Relaxed structures from a DFT study of vanadium (V, which isn't a vacancy) on Si's site in GeSi (F-43m)

They can include metastable forms and reference structures, such as a clean host or a free molecule. Learned potentials proposed many of the starting structures, and made any amorphous part.

A periodic cell (Ge64Si63V, charge -1, atomic moments summing to 1.8 μB), relaxed in r2SCAN:
128
Lattice="-11.0936 0 11.0936 0 11.0936 11.0936 -11.0936 11.0936 0" pbc="T T T"
Ge -8.323 8.325 0.002
Ge -5.544 2.773 2.775
Ge -0.034 2.804 2.805
Ge -8.318 5.55 2.775
Ge -11.092 8.325 2.771
Ge -13.856 11.095 2.772
Ge -8.298 11.07 2.795
Si -4.154 4.16 4.16
Si -6.928 6.934 4.164
Si -9.693 9.7 4.163
Si -12.488 12.497 4.168
Ge -8.319 2.773 5.549
Ge -5.545 5.541 5.548
Ge -13.866 8.319 5.546
Ge -2.771 8.316 5.545
Ge -11.093 11.094 5.536
Ge -8.326 8.316 5.55
Ge -13.876 13.859 5.556
Si -6.933 4.16 6.938
Si -9.707 6.936 6.928
Si -4.159 6.931 6.933
Si -12.476 9.709 6.929
Si -6.928 9.702 6.929
Si -15.254 12.477 6.933
Si -9.709 12.479 6.93
Si -12.481 15.255 6.927
Ge -11.091 2.772 8.328
Ge -13.865 5.544 8.322
Ge -8.33 5.557 8.309
Ge -16.641 8.319 8.322
Ge -11.096 8.319 8.32
Ge -5.547 8.316 8.323
Ge -19.414 11.095 8.331
Ge -13.867 11.09 8.32
Ge -8.318 11.091 8.314
Ge -16.631 13.859 8.311
Ge -11.097 13.868 8.316
Ge -5.548 13.866 8.319
Ge -13.868 16.636 8.32
Ge -8.318 16.639 8.32
Si -9.689 4.167 9.698
Si -12.475 6.928 9.711
Si -6.933 6.926 9.706
Si -15.258 9.71 9.711
Si -9.703 9.704 9.704
Si -4.156 9.704 9.704
Si -18.018 12.497 9.699
Si -12.48 12.479 9.706
Si -6.933 12.475 9.706
Si -15.26 15.255 9.706
Si -9.709 15.253 9.706
Si -12.485 18.033 9.701
Ge -13.859 2.772 11.095
Ge -8.288 2.804 11.06
Ge -11.092 5.535 11.094
Ge -13.868 8.319 11.091
Ge -8.32 8.315 11.093
Ge -16.65 11.095 11.095
Ge -11.095 11.089 11.092
Ge -5.542 11.092 11.093
Ge -0.021 11.072 11.072
Ge -13.87 13.868 11.09
Ge -8.319 13.867 11.093
Ge -16.632 16.649 11.104
Ge -11.1 16.643 11.088
Ge -13.872 19.41 11.101
Si -12.489 4.168 12.497
Si -15.259 6.936 12.479
Si -9.707 6.926 12.479
Si -18.023 9.701 12.494
Si -12.482 9.704 12.483
Si -6.932 9.705 12.478
V -20.8 12.499 12.48
Si -15.255 12.48 12.477
Si -9.707 12.479 12.479
Si -4.155 12.48 12.481
Si -18.019 15.259 12.463
Si -12.48 15.252 12.478
Si -6.932 15.254 12.482
Si -15.25 18.029 12.481
Si -9.709 18.024 12.478
Si -12.483 20.795 12.465
Ge -13.879 5.557 13.857
Ge -16.636 8.316 13.861
Ge -11.094 8.315 13.867
Ge -13.873 11.09 13.869
Ge -8.32 11.091 13.867
Ge -16.647 13.865 13.863
Ge -11.094 13.866 13.869
Ge -19.415 16.629 13.865
Ge -13.867 16.64 13.868
Ge -16.64 19.413 13.87
Si -15.256 15.248 15.249
Si -18.031 18.021 15.249
Si -12.476 18.028 15.249
Si -15.248 20.803 15.249
Si -12.48 6.926 15.253
Si -15.258 9.702 15.259
Si -9.709 9.705 15.255
Si -18.023 12.467 15.256
Si -12.481 12.475 15.254
Si -6.932 12.479 15.254
Si -20.818 15.259 15.26
Si -9.705 15.254 15.255
Ge -16.637 11.103 16.644
Ge -11.094 11.092 16.645
Ge -19.417 13.865 16.632
Ge -13.868 13.866 16.639
Ge -22.176 16.649 16.649
Ge -16.641 16.638 16.639
Ge -11.097 16.638 16.642
Ge -19.411 19.413 16.641
Ge -16.64 22.181 16.641
Si -12.483 9.704 18.031
Si -15.254 12.478 18.026
Si -9.705 12.479 18.031
Si -18.031 15.248 18.023
Si -12.478 15.246 18.03
Si -20.799 18.029 18.03
Si -15.253 18.025 18.027
Si -18.032 20.802 18.033
Ge -13.872 11.102 19.409
Ge -22.179 19.41 19.409
Si -12.483 12.466 20.796
Si -15.25 15.246 20.802
Si -18.031 18.028 20.804
Si -20.815 20.795 20.798
Ge -16.639 16.638 22.183

A periodic cell (Ge27Si26V, charge +1, net moment 2 μB), relaxed in HSE06:
54
Lattice="-8.3202 0 8.3202 0 8.3202 8.3202 -8.3202 8.3202 0" pbc="T T T"
Ge -5.529 5.527 0.004
Ge -8.314 5.528 2.793
Ge -0.196 2.905 2.985
Si -6.933 6.957 4.133
Si -4.167 4.162 4.152
Si -9.745 9.618 4.213
Ge -5.532 5.593 5.516
Ge -2.763 2.812 5.556
Ge -8.297 8.293 5.581
Ge -5.529 11.07 5.555
Si -6.929 4.186 6.892
Si -9.693 6.904 6.944
Si -4.147 6.94 6.937
Si -12.425 9.619 6.896
Si -6.921 9.705 6.946
Si -9.681 12.484 6.96
Ge -5.337 2.903 8.126
Ge -8.297 5.537 8.339
Ge -11.056 8.293 8.341
Ge -5.536 8.314 8.328
Ge -8.305 11.082 8.334
Ge -2.764 11.07 8.324
Ge -11.054 13.907 8.324
Ge -16.559 8.335 8.407
Si -9.745 4.185 9.705
Si -6.925 6.938 9.716
Si -12.503 6.954 9.7
Si -9.693 9.706 9.718
Si -4.157 9.706 9.715
V -15.258 10.078 9.704
Si -12.43 12.495 9.73
Si -6.928 12.483 9.713
Si -9.667 15.262 9.732
Ge -13.943 8.351 11.011
Ge -11.122 5.592 11.107
Ge -8.312 8.315 11.104
Ge -11.083 11.068 11.113
Ge -5.546 11.087 11.093
Ge -13.871 13.857 11.09
Ge -11.11 16.611 11.086
Si -9.702 6.94 12.493
Si -12.503 9.67 12.457
Si -6.925 9.707 12.483
Si -15.235 12.498 12.533
Si -9.699 12.463 12.495
Si -12.48 15.229 12.484
Ge -11.086 8.333 13.874
Ge -8.313 11.07 13.878
Ge -11.086 13.848 13.872
Ge -16.636 13.908 13.908
Ge -13.876 16.613 13.854
Si -9.671 9.673 15.291
Si -12.466 12.464 15.258
Si -15.233 15.264 15.297

A periodic cell (Ge27Si26V, net moment 1 μB), relaxed in HSE06:
54
Lattice="-8.3202 0 8.3202 0 8.3202 8.3202 -8.3202 8.3202 0" pbc="T T T"
Ge -8.276 8.258 0.044
Ge -5.602 8.293 2.71
Ge -0.088 2.857 2.863
Si -6.932 6.935 4.144
Si -4.165 4.169 4.153
Si -9.72 9.681 4.176
Ge -2.771 2.781 5.544
Ge -5.546 5.568 5.529
Ge -8.308 8.306 5.548
Ge -8.318 2.756 5.567
Si -6.93 4.191 6.908
Si -9.706 6.93 6.929
Si -4.155 6.942 6.931
Si -12.46 9.681 6.916
Si -6.928 9.71 6.928
Si -9.699 12.486 6.939
Ge -5.45 2.854 8.233
Ge -11.073 2.756 8.317
Ge -8.314 5.551 8.322
Ge -2.759 5.562 8.321
Ge -11.085 8.306 8.326
Ge -5.541 8.321 8.318
Ge -8.316 11.084 8.32
Ge -5.534 13.844 8.315
Si -9.731 4.193 9.702
Si -12.49 6.934 9.699
Si -6.93 6.945 9.706
Si -9.708 9.71 9.709
Si -4.152 9.71 9.704
V -15.276 9.886 9.683
Si -12.451 12.506 9.718
Si -6.93 12.476 9.706
Si -9.699 15.241 9.722
Ge -11.11 5.569 11.091
Ge -5.545 5.552 11.091
Ge -8.318 8.322 11.096
Ge -11.104 11.073 11.102
Ge -5.544 11.084 11.092
Ge -8.32 13.844 11.105
Ge -11.097 16.627 11.088
Si -9.706 6.943 12.481
Si -12.506 9.663 12.451
Si -6.931 9.71 12.486
Si -15.242 12.507 12.505
Si -9.704 12.457 12.486
Si -12.473 15.248 12.486
Ge -8.318 5.561 13.878
Ge -11.091 8.324 13.866
Ge -13.857 11.073 13.851
Ge -11.088 13.845 13.869
Ge -13.87 16.626 13.863
Si -9.677 9.666 15.281
Si -12.473 12.458 15.251
Si -15.24 15.241 15.258

A periodic cell (Ge27Si26V, charge -1, net moment 2 μB), relaxed in HSE06:
54
Lattice="-8.3202 0 8.3202 0 8.3202 8.3202 -8.3202 8.3202 0" pbc="T T T"
Ge -5.542 2.773 2.773
Ge -0.057 2.83 2.835
Ge -8.321 5.549 2.78
Ge -5.558 8.312 2.757
Si -6.908 6.943 4.147
Si -4.155 4.171 4.161
Si -9.712 9.706 4.167
Ge -5.56 5.557 5.533
Ge -8.312 8.307 5.539
Ge -11.091 11.081 5.546
Ge -8.321 2.757 5.564
Si -6.917 4.175 6.918
Si -9.7 6.931 6.934
Si -4.152 6.93 6.927
Si -12.469 9.705 6.925
Si -6.931 9.709 6.928
Si -9.706 12.491 6.931
Ge -11.075 2.759 8.315
Ge -5.479 2.829 8.261
Ge -13.858 5.548 8.316
Ge -8.314 5.536 8.321
Ge -11.095 8.307 8.323
Ge -5.54 8.315 8.316
Ge -8.318 11.094 8.318
Ge -11.081 13.876 8.336
Ge -8.313 16.62 8.325
Si -9.719 4.176 9.716
Si -12.489 6.944 9.725
Si -6.931 6.938 9.707
Si -9.708 9.71 9.705
Si -4.153 9.709 9.706
V -15.262 9.824 9.695
Si -12.463 12.495 9.702
Si -6.931 12.491 9.707
Si -9.696 15.259 9.692
Ge -11.105 5.558 11.076
Ge -8.321 8.316 11.098
Ge -11.104 11.077 11.101
Ge -13.867 13.859 11.092
Ge -11.087 16.628 11.09
Si -9.71 6.93 12.485
Si -12.487 9.661 12.47
Si -6.929 9.711 12.484
Si -15.259 12.494 12.494
Si -9.7 12.466 12.479
Si -12.478 15.251 12.48
Ge -11.094 8.325 13.863
Ge -13.858 11.077 13.851
Ge -16.621 13.876 13.877
Ge -11.089 13.851 13.867
Ge -13.868 16.628 13.872
Si -9.7 9.661 15.258
Si -12.479 12.467 15.255
Si -15.267 15.26 15.262

A periodic cell (Ge27Si26V, charge -3), relaxed in HSE06:
54
Lattice="-8.3202 0 8.3202 0 8.3202 8.3202 -8.3202 8.3202 0" pbc="T T T"
Ge -5.548 2.77 2.783
Ge -2.783 5.531 2.764
Ge -8.335 5.553 2.782
Ge -11.072 8.307 2.781
Ge -5.528 8.277 2.813
Si -9.681 9.754 4.126
Si -4.148 4.154 4.185
Si -6.91 6.926 4.174
Ge -5.575 5.524 5.55
Ge -8.337 8.309 5.524
Ge -8.322 2.773 5.582
Ge -13.869 8.31 5.577
Ge -2.776 8.317 5.563
Ge -11.108 11.011 5.556
Ge -8.31 13.844 5.558
Si -9.719 6.946 6.939
Si -4.161 6.912 6.936
Si -6.944 9.708 6.917
Si -9.741 12.472 6.921
Si -6.9 4.159 6.965
Si -12.543 9.759 6.983
Ge -11.062 2.771 8.332
Ge -8.332 5.534 8.32
Ge -13.868 5.557 8.319
Ge -11.136 8.311 8.315
Ge -5.549 8.317 8.32
Ge -8.337 11.087 8.317
Ge -8.32 16.616 8.321
Ge -13.987 11.048 8.407
Ge -11.106 13.838 8.355
Si -12.481 6.931 9.748
Si -6.943 6.934 9.711
Si -9.742 9.71 9.707
Si -4.145 9.71 9.713
Si -12.536 12.466 9.667
Si -6.941 12.489 9.708
Si -9.717 15.251 9.671
Si -9.689 4.167 9.755
V -15.267 9.615 9.753
Ge -16.584 11.082 11.038
Ge -8.336 8.321 11.101
Ge -11.139 11.094 11.092
Ge -13.871 13.855 11.101
Si -9.718 6.92 12.496
Si -12.483 9.661 12.49
Si -6.939 9.71 12.503
Si -15.296 12.485 12.463
Si -9.712 12.463 12.477
Si -12.491 15.268 12.482
Ge -13.876 11.091 13.841
Ge -11.103 13.855 13.868
Si -15.294 15.251 15.249
Si -9.7 9.662 15.268
Si -12.489 12.466 15.265

A periodic cell (Ge27Si26V, charge -2, net moment 3 μB), relaxed in HSE06:
54
Lattice="-8.3202 0 8.3202 0 8.3202 8.3202 -8.3202 8.3202 0" pbc="T T T"
Ge -5.545 2.776 2.771
Ge -8.321 5.573 2.771
Ge -11.078 8.313 2.775
Ge -5.466 8.281 2.855
Si -9.697 9.74 4.147
Si -4.156 4.181 4.16
Si -6.897 6.943 4.165
Ge -5.566 5.549 5.541
Ge -8.321 8.318 5.531
Ge -11.092 11.08 5.544
Ge -8.316 2.77 5.564
Ge -13.863 8.313 5.559
Si -6.9 4.161 6.934
Si -9.7 6.937 6.937
Si -4.151 6.936 6.919
Si -12.489 9.74 6.938
Si -6.933 9.713 6.926
Si -9.71 12.5 6.928
Ge -11.072 2.77 8.32
Ge -5.56 2.779 8.316
Ge -8.318 5.521 8.318
Ge -13.866 5.573 8.315
Ge -11.106 8.317 8.316
Ge -5.544 8.314 8.316
Ge -8.32 11.1 8.318
Ge -11.089 13.874 8.34
Si -9.7 4.159 9.735
Si -12.473 6.943 9.74
Si -6.932 6.925 9.705
V -15.214 9.644 9.737
Si -9.712 9.713 9.704
Si -4.151 9.71 9.706
Si -12.489 12.48 9.67
Si -6.931 12.502 9.705
Si -9.701 15.277 9.667
Ge -8.317 2.775 11.076
Ge -11.094 5.549 11.07
Ge -8.321 8.314 11.093
Ge -11.11 11.096 11.088
Ge -13.865 13.843 11.093
Si -9.717 6.936 12.487
Si -12.466 9.693 12.494
Si -6.93 9.71 12.485
Si -15.289 12.479 12.469
Si -9.696 12.479 12.471
Si -12.483 15.254 12.475
Ge -13.871 11.096 13.848
Ge -11.092 8.344 13.866
Ge -16.619 13.873 13.868
Ge -11.091 13.857 13.867
Si -9.71 9.685 15.245
Si -12.487 12.477 15.262
Si -15.291 15.275 15.255
Ge -8.351 8.338 16.604

A periodic cell (Ge27Si26V, charge -3, net moment 2 μB), relaxed in HSE06:
54
Lattice="-8.3202 0 8.3202 0 8.3202 8.3202 -8.3202 8.3202 0" pbc="T T T"
Ge -8.32 5.572 2.77
Ge -11.079 8.315 2.767
Ge -5.436 8.262 2.887
Si -9.693 9.74 4.144
Si -4.16 4.174 4.155
Si -6.892 6.933 4.177
Ge -5.554 5.535 5.548
Ge -8.315 8.316 5.533
Ge -11.091 11.082 5.545
Ge -8.324 2.773 5.56
Ge -13.87 8.315 5.556
Si -6.904 4.165 6.935
Si -9.701 6.947 6.937
Si -4.152 6.943 6.92
Si -12.493 9.74 6.942
Si -6.928 9.723 6.925
Si -9.705 12.495 6.933
Ge -11.075 2.773 8.312
Ge -5.579 2.775 8.337
Ge -8.32 5.526 8.316
Ge -13.868 5.572 8.317
Ge -11.106 8.317 8.322
Ge -5.543 8.313 8.315
Ge -8.316 11.09 8.323
Ge -11.092 13.864 8.329
Si -9.699 4.163 9.731
Si -12.462 6.934 9.746
Si -6.933 6.939 9.704
V -15.207 9.586 9.745
Si -9.714 9.723 9.711
Si -4.151 9.721 9.697
Si -12.49 12.488 9.674
Si -6.933 12.508 9.705
Si -9.708 15.272 9.661
Ge -8.295 2.772 11.058
Ge -11.087 5.535 11.081
Ge -8.323 8.313 11.093
Ge -11.11 11.097 11.092
Ge -5.55 11.089 11.086
Ge -13.865 13.85 11.093
Si -9.716 6.944 12.485
Si -12.452 9.704 12.508
Si -6.938 9.721 12.484
Si -15.285 12.488 12.47
Si -9.7 12.493 12.47
Si -12.484 15.267 12.473
Ge -13.866 11.097 13.85
Ge -11.092 8.331 13.865
Ge -16.63 13.863 13.865
Ge -11.092 13.863 13.865
Si -9.726 9.695 15.228
Si -15.297 15.271 15.246
Si -12.487 12.493 15.258
Ge -8.372 8.334 16.581

A periodic cell (Ge27Si26V, charge +1), relaxed in HSE06 with forces of up to 0.10 eV/Å left:
54
Lattice="-8.3202 0 8.3202 0 8.3202 8.3202 -8.3202 8.3202 0" pbc="T T T"
Ge -5.596 8.216 2.721
Ge -0.218 2.821 2.799
Ge -2.783 5.577 2.798
Si -4.17 4.166 4.149
Si -6.955 6.904 4.165
Si -9.764 9.647 4.202
Ge -5.522 5.576 5.537
Ge -5.544 11.053 5.531
Ge -2.763 2.816 5.555
Ge -8.312 8.304 5.555
Ge -2.723 8.316 5.598
Si -6.98 4.217 6.854
Si -9.723 6.925 6.915
Si -4.146 6.942 6.95
Si -12.437 9.647 6.872
Si -6.936 9.701 6.935
Si -9.684 12.498 6.956
Ge -5.52 2.817 8.1
Ge -8.326 5.559 8.31
Ge -11.083 8.305 8.325
Ge -5.546 8.315 8.322
Ge -8.312 11.084 8.327
Ge -2.78 11.067 8.295
Ge -5.541 13.841 8.306
Ge -11.053 13.903 8.333
Ge -16.374 8.524 8.591
Si -9.784 4.218 9.655
Si -12.471 6.904 9.679
Si -6.941 6.937 9.699
Si -9.703 9.701 9.704
Si -4.161 9.709 9.704
Si -12.495 12.449 9.713
Si -6.931 12.484 9.708
Si -9.622 15.323 9.734
V -14.865 10.222 10.096
Ge -5.569 5.529 11.075
Ge -8.317 8.315 11.094
Ge -2.797 8.29 11.082
Ge -11.106 11.052 11.098
Ge -5.551 11.085 11.088
Ge -8.332 13.84 11.1
Si -9.691 6.943 12.494
Si -12.488 9.649 12.471
Si -6.934 9.709 12.478
Si -15.254 12.454 12.471
Si -9.724 12.458 12.473
Si -12.492 15.221 12.468
Ge -5.559 8.288 13.843
Ge -8.344 11.067 13.861
Ge -11.104 13.841 13.856
Ge -16.628 13.905 13.91
Si -12.488 12.458 15.234
Si -9.611 9.676 15.35
Si -15.232 15.324 15.341

A periodic cell (Ge27Si26V, charge +1, net moment 2 μB), relaxed in HSE06 with forces of up to 0.12 eV/Å left:
54
Lattice="-8.3202 0 8.3202 0 8.3202 8.3202 -8.3202 8.3202 0" pbc="T T T"
Ge -8.31 5.551 2.783
Ge -0.3 2.902 2.996
Si -4.177 4.169 4.141
Si -6.911 6.975 4.115
Si -9.777 9.589 4.228
Ge -2.769 2.825 5.55
Ge -5.537 5.605 5.507
Ge -8.297 8.278 5.575
Ge -2.72 8.318 5.6
Ge -5.521 11.04 5.554
Ge -8.308 13.909 5.606
Si -6.945 4.187 6.859
Si -9.704 6.886 6.933
Si -4.141 6.927 6.944
Si -12.41 9.589 6.864
Si -6.927 9.691 6.944
Si -9.674 12.472 6.969
Ge -5.326 2.899 8.019
Ge -8.305 5.519 8.332
Ge -13.859 5.551 8.329
Ge -11.061 8.277 8.342
Ge -5.543 8.298 8.328
Ge -8.298 11.071 8.342
Ge -2.785 11.066 8.309
Ge -11.038 13.908 8.331
Ge -16.488 8.497 8.476
Si -9.777 4.186 9.689
Si -6.931 6.913 9.709
Si -12.521 6.973 9.724
Si -9.695 9.692 9.713
Si -4.167 9.7 9.709
Si -12.443 12.439 9.713
Si -6.928 12.491 9.711
Si -9.633 15.311 9.715
V -15.12 10.275 9.843
Ge -13.913 8.411 11.043
Ge -11.129 5.604 11.103
Ge -8.312 8.298 11.096
Ge -2.811 8.272 11.079
Ge -11.084 11.041 11.121
Ge -5.553 11.085 11.086
Ge -13.892 13.807 11.071
Si -9.694 6.927 12.499
Si -12.454 9.624 12.504
Si -6.93 9.699 12.473
Si -15.252 12.443 12.523
Si -9.701 12.469 12.47
Si -12.498 15.188 12.464
Ge -5.561 8.274 13.832
Ge -8.329 11.066 13.856
Ge -11.098 13.828 13.862
Si -9.651 9.676 15.31
Si -12.492 12.469 15.257
Si -15.249 15.314 15.33

A periodic cell (Ge27Si26V, net moment 3 μB), relaxed in HSE06:
54
Lattice="-8.3202 0 8.3202 0 8.3202 8.3202 -8.3202 8.3202 0" pbc="T T T"
Ge -5.545 2.768 2.776
Ge -8.31 5.554 2.784
Ge -0.146 2.888 2.935
Si -6.903 6.96 4.135
Si -4.162 4.167 4.157
Si -9.727 9.646 4.199
Ge -5.545 5.579 5.528
Ge -2.765 2.792 5.555
Ge -8.293 8.295 5.567
Ge -5.521 11.069 5.551
Si -6.93 4.177 6.9
Si -9.697 6.917 6.942
Si -4.146 6.933 6.936
Si -12.44 9.645 6.913
Si -6.921 9.708 6.943
Si -9.688 12.486 6.952
Ge -5.382 2.89 8.173
Ge -8.306 5.536 8.331
Ge -13.858 5.554 8.329
Ge -11.07 8.295 8.347
Ge -5.537 8.312 8.326
Ge -8.305 11.089 8.334
Ge -2.762 11.071 8.312
Ge -11.061 13.896 8.335
Ge -16.59 8.364 8.373
Si -9.737 4.176 9.705
Si -6.925 6.931 9.715
Si -12.503 6.958 9.733
Si -9.695 9.708 9.719
Si -4.154 9.708 9.711
V -15.253 9.99 9.706
Si -12.434 12.494 9.729
Si -6.925 12.491 9.715
Si -9.671 15.275 9.702
Ge -13.907 8.372 11.05
Ge -11.111 5.578 11.094
Ge -8.313 8.311 11.104
Ge -11.086 11.069 11.121
Ge -13.864 13.858 11.099
Ge -11.099 16.618 11.086
Si -9.704 6.932 12.493
Si -12.484 9.655 12.475
Si -6.929 9.708 12.487
Si -15.237 12.494 12.527
Si -9.69 12.475 12.483
Si -12.472 15.237 12.489
Ge -11.086 8.329 13.873
Ge -8.326 11.07 13.88
Ge -11.084 13.845 13.876
Ge -16.625 13.896 13.9
Ge -13.875 16.617 13.863
Si -9.689 9.656 15.272
Si -12.478 12.475 15.268
Si -15.262 15.276 15.291

A periodic cell (Ge27Si26V, charge +1, net moment 2 μB), relaxed in DD-RSH-CAM:
54
Lattice="-8.3202 0 8.3202 0 8.3202 8.3202 -8.3202 8.3202 0" pbc="T T T"
Ge -8.316 5.521 2.798
Ge -0.241 2.932 3.027
Si -4.168 4.164 4.149
Si -6.932 6.961 4.123
Si -9.751 9.601 4.222
Ge -5.534 5.599 5.507
Ge -2.763 2.815 5.557
Ge -8.292 8.286 5.586
Ge -5.528 11.061 5.55
Si -6.926 4.188 6.883
Si -9.688 6.894 6.948
Si -4.144 6.939 6.934
Si -12.416 9.602 6.89
Si -6.921 9.706 6.947
Si -9.679 12.487 6.963
Ge -5.296 2.929 8.081
Ge -8.29 5.528 8.345
Ge -11.049 8.286 8.346
Ge -5.534 8.311 8.326
Ge -8.304 11.082 8.335
Ge -2.76 11.062 8.323
Ge -5.525 13.84 8.322
Ge -11.047 13.914 8.327
Ge -16.544 8.336 8.423
Si -9.753 4.187 9.706
Si -6.925 6.941 9.715
Si -12.511 6.958 9.7
Si -9.691 9.707 9.718
Si -4.159 9.705 9.714
V -15.261 10.158 9.702
Si -12.423 12.496 9.728
Si -6.928 12.483 9.713
Si -9.659 15.265 9.737
Ge -13.963 8.357 10.991
Ge -5.558 5.529 11.084
Ge -11.13 5.598 11.105
Ge -8.314 8.312 11.106
Ge -11.088 11.06 11.114
Ge -5.547 11.086 11.092
Ge -11.116 16.605 11.084
Si -12.514 9.655 12.445
Si -9.705 6.939 12.496
Si -6.925 9.706 12.481
Si -15.238 12.499 12.541
Si -9.702 12.454 12.498
Si -12.485 15.219 12.48
Ge -13.879 16.608 13.848
Ge -11.086 8.338 13.874
Ge -8.314 11.062 13.882
Ge -11.086 13.845 13.872
Ge -16.633 13.915 13.917
Si -9.66 9.66 15.301
Si -12.463 12.455 15.255
Si -15.229 15.268 15.306

A periodic cell (Ge27Si26V, charge +1, net moment 2 μB), relaxed in DD-RSH-CAM with forces of up to 0.10 eV/Å left:
54
Lattice="-8.3202 0 8.3202 0 8.3202 8.3202 -8.3202 8.3202 0" pbc="T T T"
Ge -5.535 5.548 0.017
Ge -8.303 5.549 2.786
Ge -0.315 2.927 3.038
Si -4.168 4.16 4.147
Si -6.905 6.986 4.107
Si -9.771 9.576 4.237
Ge -5.542 5.604 5.495
Ge -2.764 2.814 5.556
Ge -8.286 8.276 5.588
Ge -2.751 8.316 5.567
Ge -5.515 11.044 5.562
Ge -8.31 13.909 5.602
Si -6.939 4.184 6.858
Si -9.687 6.879 6.948
Si -4.147 6.921 6.935
Si -12.4 9.577 6.872
Si -6.922 9.696 6.953
Si -9.677 12.473 6.966
Ge -5.288 2.92 8.009
Ge -8.288 5.514 8.346
Ge -5.534 8.3 8.327
Ge -8.299 11.079 8.34
Ge -2.783 11.059 8.31
Ge -11.045 13.907 8.329
Ge -11.046 8.275 8.351
Ge -16.543 8.465 8.423
Si -9.775 4.182 9.691
Si -6.924 6.923 9.716
Si -12.527 6.984 9.729
Si -9.686 9.696 9.717
Si -4.162 9.695 9.716
Si -12.44 12.445 9.727
Si -6.925 12.484 9.716
Si -9.638 15.3 9.717
V -15.184 10.284 9.786
Ge -13.941 8.446 11.014
Ge -11.14 5.603 11.096
Ge -8.312 8.301 11.105
Ge -11.076 11.045 11.125
Ge -5.546 11.082 11.092
Ge -13.885 13.821 11.079
Ge -11.128 16.588 11.084
Si -9.701 6.92 12.493
Si -12.475 9.632 12.482
Si -6.923 9.695 12.478
Si -15.238 12.449 12.527
Si -9.693 12.471 12.478
Si -12.486 15.188 12.479
Ge -13.878 16.592 13.838
Ge -8.327 11.059 13.859
Ge -11.084 13.83 13.876
Si -9.684 9.665 15.277
Si -12.484 12.472 15.264
Si -15.247 15.303 15.329

A periodic cell (Ge27Si26V, net moment 1 μB), relaxed in DD-RSH-CAM with forces of up to 0.10 eV/Å left:
54
Lattice="-8.3202 0 8.3202 0 8.3202 8.3202 -8.3202 8.3202 0" pbc="T T T"
Ge -8.28 8.242 0.042
Ge -5.604 8.286 2.706
Ge -0.12 2.879 2.895
Si -6.931 6.933 4.144
Si -4.167 4.168 4.151
Si -9.73 9.67 4.186
Ge -2.771 2.787 5.544
Ge -5.543 5.571 5.526
Ge -8.319 2.753 5.569
Ge -8.306 8.302 5.552
Si -6.93 4.196 6.902
Si -9.704 6.927 6.929
Si -4.155 6.945 6.929
Si -12.45 9.671 6.906
Si -6.927 9.71 6.927
Si -9.697 12.485 6.941
Ge -5.419 2.876 8.202
Ge -8.312 5.55 8.322
Ge -2.757 5.564 8.317
Ge -11.081 8.303 8.328
Ge -5.541 8.322 8.318
Ge -8.314 11.083 8.322
Ge -5.53 13.84 8.313
Si -9.737 4.198 9.701
Si -12.489 6.932 9.699
Si -6.93 6.946 9.706
Si -9.709 9.711 9.71
Si -4.152 9.712 9.703
V -15.281 9.918 9.678
Si -12.444 12.51 9.721
Si -6.93 12.479 9.706
Si -9.702 15.236 9.728
Ge -11.112 5.571 11.095
Ge -5.547 5.551 11.091
Ge -8.319 8.322 11.096
Ge -2.781 8.305 11.088
Ge -11.106 11.069 11.106
Ge -5.546 11.083 11.091
Ge -8.32 13.84 11.109
Si -12.511 9.654 12.446
Si -9.708 6.945 12.482
Si -6.933 9.712 12.486
Si -15.241 12.511 12.512
Si -9.706 12.454 12.488
Si -12.473 15.245 12.486
Ge -13.854 11.07 13.848
Ge -8.321 5.563 13.88
Ge -11.091 8.328 13.867
Ge -11.088 13.844 13.869
Ge -13.872 16.624 13.859
Si -12.471 12.454 15.249
Si -9.672 9.66 15.286
Si -15.236 15.236 15.257
Ge -11.07 11.073 16.635

A periodic cell (Ge27Si26V, charge -1, net moment 2 μB), relaxed in DD-RSH-CAM:
54
Lattice="-8.3202 0 8.3202 0 8.3202 8.3202 -8.3202 8.3202 0" pbc="T T T"
Ge -5.543 2.774 2.772
Ge -8.321 5.549 2.781
Ge -5.557 8.308 2.758
Ge -0.072 2.843 2.85
Si -6.907 6.941 4.148
Si -4.156 4.171 4.161
Si -9.716 9.699 4.171
Ge -5.559 5.557 5.533
Ge -8.309 8.304 5.541
Ge -11.091 11.082 5.546
Si -6.919 4.178 6.915
Si -9.7 6.93 6.934
Si -4.153 6.931 6.927
Si -12.465 9.699 6.921
Si -6.931 9.71 6.928
Si -9.706 12.491 6.931
Ge -5.463 2.841 8.247
Ge -13.857 5.548 8.315
Ge -8.313 5.536 8.322
Ge -11.093 8.304 8.325
Ge -5.54 8.316 8.315
Ge -8.317 11.094 8.319
Ge -11.081 13.876 8.334
Ge -8.315 16.614 8.323
Si -9.723 4.18 9.714
Si -12.488 6.942 9.726
Si -6.931 6.94 9.707
Si -9.708 9.711 9.706
Si -4.153 9.711 9.706
V -15.264 9.842 9.693
Si -12.458 12.499 9.705
Si -6.931 12.493 9.706
Si -9.698 15.257 9.692
Ge -11.105 5.558 11.077
Ge -8.322 8.317 11.098
Ge -11.106 11.075 11.103
Ge -13.867 13.86 11.092
Ge -11.088 16.626 11.088
Si -9.709 6.93 12.484
Si -12.487 9.656 12.47
Si -6.93 9.712 12.484
Si -15.255 12.498 12.498
Si -9.7 12.465 12.479
Si -12.478 15.25 12.481
Ge -13.856 11.075 13.85
Ge -11.094 8.323 13.863
Ge -8.323 11.075 13.886
Ge -11.089 13.85 13.867
Ge -16.623 13.876 13.877
Ge -13.87 16.626 13.87
Si -9.7 9.657 15.258
Si -12.479 12.466 15.255
Si -15.268 15.257 15.26
Ge -11.073 11.076 16.633
